Benchmark for Mohr's salt ((NH4)2Fe(SO4)2·6H2O)

Formation energy: measured: -3922 kJ/mol for Fe(NH4)2(SO4)2(H2O)6, or -1.042 eV/atom (formation enthalpy, monoclinic) | calculated: r²SCAN+U+rVV10 -1.121 eV/atom
Density: measured: 1.86 g/cm³ (monoclinic) | calculated: r²SCAN+U+rVV10 1.96 g/cm³
Curie-Weiss temperature: measured: -3 K (magnetic susceptibility); 2 K | calculated: r²SCAN+U+rVV10 0.019 K
Volume: measured: 9.03 Å³/atom (diffraction); 8.80 Å³/atom (diffraction) | calculated: r²SCAN+U+rVV10 8.53 Å³/atom